Computed values

With DFT (PBEsol), we obtain for TaNbCo₂Si₂ in P4̄m2, #115 (+0.75% biaxial strain parallel to (001)) (remark: doubtful) a mean electronic relative permittivity of 21.07 and a long-wavelength refractive index (mean over directions) of 4.590.
With PET-OMat-S (machine-learned potential), we obtain for Mg₂NiCu in P4/mmm, #123 an energy of formation of -0.1 eV/atom.
Calculations on Ga4AlP3NSb in Cm with HSE06 hybrid DFT yield a volume of 20 Å³/atom.
With HSE06 hybrid DFT, we obtain for NbTi2SiC4 in P3m1 an energy of formation of -0.1 eV/atom.
Calculations on Ru₂NiAl₃ in Cmmm, #65 with rSCAN yield a calculated band gap of 0.0 eV.
Calculations on Ga₂GeS in I4̄2d, #122 with mBJ yield a mean electron mass of 0.12 m_e.
Calculations on Mg₃ZnO₄ in Cmmm, #65 (biaxially strained by +2% in the (001) plane, cell otherwise fixed) with HSE06 hybrid DFT yield a calculated smallest direct gap of 5.013 eV.
Calculations on Ni₆SiSb in P4/mmm, #123 with PET-OMat-S (machine-learned potential) yield a shear modulus (Hill average) of 80.27 GPa, a Young's modulus (Hill average) of 210.3 GPa, an elastic constant C11 of 270.2 GPa, an elastic constant C12 of 139.4 GPa, an elastic constant C13 of 143.9 GPa and an elastic constant C33 of 263.7 GPa.
With DFT (PBEsol), we obtain for Ti₈NbVCo₂ in I4/mmm, #139 (+3% biaxial strain parallel to (001)) a volume of 15 Å³/atom.
Calculations on potassium azide in R3̄m, #166 with PET-OMAD-S (machine-learned potential) yield a volume of 20 Å³/atom. When KN3 (I4/mcm) is measured, the volume is 16.62 Å³/atom (diffraction).
With HSE06 hybrid DFT, we obtain for Ni₂AuPb in Fm3̄m, #225 a density of states within about 0.2 eV of the Fermi level of 0.383 states/eV per atom and a mean Fermi velocity of 9.241 10⁵ m/s.
Calculations on CsCl-type TiRu (+2.25% shear deformation between [001] and [110]) with vdW-DF2 yield a density of states within about 0.2 eV of the Fermi level of 0.300 states/eV per atom, a mean Fermi velocity of 6.430 10⁵ m/s, an energy relative to the unstrained cell of 1.715 meV/atom and a shear stress of 1.591 GPa.
Calculations on Rb₂LiIrI₆ in P3̄m1, #164 (at 4 gigapascals) with HSE06 hybrid DFT yield a calculated band gap of 2.2 eV.
With r2SCAN meta-GGA, we obtain for Ga₂AlB₂Sb₅ in Cm, #8 a mean distance from the Sb site to its first shell of neighbours of 2.471 Å.
Calculations on MnNi₃S₄ in P4̄3m, #215 (-2.25% biaxial strain parallel to (110)) with DFT (PBEsol) yield a lowest optical phonon at the zone centre (negative if imaginary) of 116.2 cm⁻¹.
Calculations on TiSiC₂ in R3m, #160 with LDA (VWN) (remark: doubtful) yield a mean electron mass of 0.77 m_e.
Calculations on InAl₂As₃ in Imm2, #44 (-3.6% biaxial strain parallel to (001)) with HSE12 yield a calculated band gap of 2.0 eV.
Calculations on Ba₂AlAu in Amm2, #38 with DFT (PBEsol) yield a lowest optical phonon at the zone centre (negative if imaginary) of 28.65 cm⁻¹, an electron-phonon coupling constant λ of 0.903 and an electrons' mean free path at 300 K of 2.804 nm.
With AM05, we obtain for LaCu₂Al₃ in P6/mmm, #191 a lowest optical phonon at the zone centre (negative if imaginary) of 120.6 cm⁻¹.
With DFT (PBEsol), we obtain for BiMoN₃ in Cmcm, #63 a volume of 14 Å³/atom.
Calculations on bcc molybdenum (-0.8% biaxial strain parallel to (110)) with TASK yield a density of states within about 0.2 eV of the Fermi level of 0.553 states/eV per atom and a mean Fermi velocity of 8.799 10⁵ m/s.
With r2SCAN meta-GGA, we obtain for BaCuAgVS4 in C2 a volume of 23 Å³/atom.
Calculations on YNiAuZn in R3m, #160 (+1.5% biaxial strain parallel to (0001)) with r2SCAN meta-GGA yield a calculated band gap of 0.0 eV.
Calculations on Sc2ZrN2 in R-3m with rVV10 yield an elastic constant C33 of 250.4 GPa, an elastic constant C44 of 8.57 GPa and a Poisson's ratio (Hill average) of 0.357.
With rev-vdW-DF2, we obtain for LaRuGeSi2 in Fmm2 a density of states within about 0.4 eV of the Fermi level of 0.387 states/eV per atom.
With vdW-DF-cx, we obtain for FeGaPb in F4̄3m, #216 (remark: not the ground state) a lowest optical phonon at the zone centre (negative if imaginary) of 121.6 cm⁻¹.
Calculations on Mg₆NiPtPd₄ in I4/mmm, #139 (under uniaxial strain of +0.8% in the [001] direction) with DFT-LDA yield a density of states within about 0.4 eV of the Fermi level of 0.307 states/eV per atom.
Calculations on AlClBr₂ in P1, #1 with HSE06+D3(BJ) yield a calculated smallest direct gap of 5.255 eV.
Calculations on AgCuAl2Te4 in I-4 with HSE06 hybrid DFT yield a calculated band gap of 2.1 eV.
With DFT-LDA, we obtain for Sn2Ge2S2TeSe in Pm a bulk modulus of 36 GPa.
With r2SCAN meta-GGA, we obtain for Sr₂AgSi in Amm2, #38 a density of states within about 0.2 eV of the Fermi level of 0.578 states/eV per atom, a mean Fermi velocity of 3.402 10⁵ m/s, a Drude plasma energy (mean over directions) of 2.724 eV and a resistivity times mean free path, ρλ (mean over directions) of 27.42 10⁻¹⁶ Ω m².
With r2SCAN meta-GGA, we obtain for tetragonal iron hemiboride (at 4 gigapascals) a lattice constant a of 5.062 Å, a lattice constant c of 4.214 Å, a density of 7.537 g/cm³, a mean distance to the nearest neighbour of 2.142 Å, a shortest distance from Fe to its first shell of neighbours of 2.160 Å and a longest distance from Fe to its first shell of neighbours of 2.702 Å. In experiments on Fe2B (CuAl2 type, I4/mcm) at ambient pressure, a = 5.109, c = 4.248 Å. In experiments on Fe2B (I4/mcm) at ambient pressure, the density is 7.34 g/cm³ (298 K).